With r²SCAN, we obtain for tetragonal WCuAl₂ in P4/mmm (remark: without LO-TO splitting) a maximum zone-center phonon frequency (no LO-TO splitting) of 381 1/cm. With r²SCAN, we obtain for cubic RhCoAl₂ in Fm3̄m a second-order elastic constant C44 of 133.5 GPa, a Poisson's ratio νH in the Hill approximation of 0.273, a longitudinal sound velocity vl (polycrystalline) of 6.955 km/s, a shear sound speed (polycrystalline) of 3.890 km/s and a Debye temperature derived from elastic moduli of 558.4 K. With r²SCAN, we obtain for ZrNbRu2 in Fm-3m (remark: doubtful: two programs disagree under PBEsol) an electron-phonon interaction constant lambda of 0.776. With LAK, we obtain for rhombohedral Sr₂NiGe in R3m an electronic DOS in a window of about ±0.2 eV centered on the Fermi energy of 0.835 states/eV per atom and an average electron speed at the Fermi level of 2.744 10⁵ m/s. With vdW-DF-cx, we obtain for cubic Au₇Si in Fm3̄m (remark: without LO-TO splitting) a maximum zone-center phonon frequency (no LO-TO splitting) of 172 1/cm. Calculations on PtPdNi2Si2 in P3m1 with N12 (remark: doubtful: it relaxed to a cell whose proportions differ from the given one's by over 8%) yield a ΔEf of -0.62 eV/atom. With r²SCAN-L, we obtain for hexagonal VCrIr₃Mn₃ in P6̄m2 (+2% strain applied along the [112̄0] axis) an electronic DOS in a window of about ±0.2 eV centered on the Fermi energy of 1.418 states/eV per atom, a strain energy Es of 5.397 meV per atom and a σ_uniaxial (tensile > 0) of 6.551 GPa. Calculations on orthorhombic InGaAl₂N₄ in Amm2 (-0.5% (001) biaxial strain) with GGA-PBEsol yield a calculated minimum direct band gap of 1.625 eV. With PET-OMat-S (machine-learned potential), we obtain for rhombohedral ordered PbSe₁.₅S₀.₅ in R3̄m an isotropic shear modulus μ (Hill approximation) of 12.58 GPa, a Hill-averaged Young's modulus of 32.40 GPa, a maximum zone-centre vibrational frequency of the computational cell of 229.2 1/cm, a mixing energy relative to PbS₂ and PbSe₂ in the Fd3̄m structure of 0.981 meV per atom, a Poisson's ratio νH in the Hill approximation of 0.288 and a longitudinal sound velocity vl (polycrystalline) of 2.554 km/s. Calculations on CaF2-type NiSi₂ with GAM yield a lowest zone-centre optic mode frequency (negative when imaginary) of 367.0 1/cm. Calculations on NaAlSe2 in R3m with GGA-PBEsol yield a calculated band gap of 1.53 eV. Calculations on orthorhombic IrAl₂ in Immm with MACE-MPA-0 (machine-learned potential) yield a lowest zone-centre optic mode frequency (negative when imaginary) of 155.7 1/cm. With GGA-PBEsol, we obtain for tetragonal ScPdIn₂ in P4/mmm a lowest zone-centre optic mode frequency (negative when imaginary) of 100.7 1/cm, a 300 K lattice-scattering resistivity in the basal plane of 24.92 μΩ cm, a phonon resistivity ρph parallel to c at room temperature of 20.59 μΩ cm, an electron-phonon interaction constant lambda of 0.327 and a 300 K electron mean free path of 5.280 nm. Calculations on monoclinic HgSb₂Se₂Cl₂ in C2/m (+1.6% (001) biaxial strain) with PBEsol+D3 yield a calculated minimum direct band gap of 0.940 eV. With GGA-PBEsol, we obtain for monoclinic Sn₄PbSeTe₄ in Cm a ΔEf of -0.33 eV/atom. With revPBE0, we obtain for spinel ZnGa₂O₄ in Fd3̄m (under an applied pressure of 3 GPa) a calculated band gap of 5.24 eV. With HSE06+D3(BJ), we obtain for monoclinic Hf₂Sn₂Se₃S₅ in Cm (remark: doubtful) a hole effective mass mh* harmonically averaged over directions of 0.578 m_0. Calculations on monoclinic As₂Se₃ in C2/m (-0.5% strain applied along the [010] axis) with MACE-MPA-0+D3(BJ) (machine-learned potential) yield a lowest zone-centre optic mode frequency (negative when imaginary) of 45.07 1/cm. With LDA, we obtain for tetragonal Cs₂MoF₅ in P4/mmm (remark: not the ground state) a maximum spin magnetic moment on a single atom of 2.392 μ_B. With r²SCAN, we obtain for CaZn5O6 in C222 a mean atomic volume of 12.6 Å3/atom. With evGW@r²SCAN, we obtain for B20 RuGe in P213 (-1% uniaxial strain along [111]) (remark: doubtful) a calculated band gap of 0.30 eV. In experiments on unstrained RuGe (B20 cubic, P213), the band gap is 0.15 eV (ceramic, electrical resistivity). With r²SCAN, we obtain for tetragonal YAg₂ in I4/mmm an in-plane ρ0 × λ (⊥ c) of 16.04 10⁻¹⁶ Ω m² and a ρλ along the c-axis of 17.65 10⁻¹⁶ Ω m². With rev-vdW-DF2, we obtain for 1T-NbTe₂ (-1% strain applied along the [11̄00] axis) a lowest zone-centre optic mode frequency (negative when imaginary) of 106.3 1/cm. Calculations on monoclinic Ca₃Hf₂ZrN₆ in C2/m with r²SCAN yield a ΔEf of -1.80 eV/atom. With rev-vdW-DF2, we obtain for trigonal MoSeTe in P3̄m1 a mean atomic volume of 23.5 Å3/atom. Calculations on hexagonal CoSnO₂ in P6₃/mmc with r²SCAN yield a mean atomic volume of 12.2 Å3/atom. With TM, we obtain for Pt2SSe in P-4m2 a mean atomic volume of 19.8 Å3/atom. With N12, we obtain for hexagonal close-packed Ru (+3% strain applied along the [0001] axis) a lowest zone-centre optic mode frequency (negative when imaginary) of 180.4 1/cm. With r²SCAN, we obtain for Y2AlSi2 in Immm (+0.5% biaxial strain in the (001) plane) an electronic DOS in a window of about ±0.2 eV centered on the Fermi energy of 0.458 states/eV per atom, a strain energy Es of 0.564 meV per atom and a mean in-plane normal stress in the tension-positive convention of 0.892 GPa. Calculations on monoclinic ZrScV₁₀ in C2/m with GGA-PBEsol (remark: without LO-TO splitting) yield a maximum zone-center phonon frequency (no LO-TO splitting) of 277 1/cm. With r²SCAN, we obtain for Al3BNP3 in Cm a lowest zone-centre optic mode frequency (negative when imaginary) of 120.7 1/cm. With PET-OMat-S+D3(BJ) (machine-learned potential), we obtain for orthorhombic Al₃As₂N in Cmc2₁ a bulk modulus B0 of 102 GPa.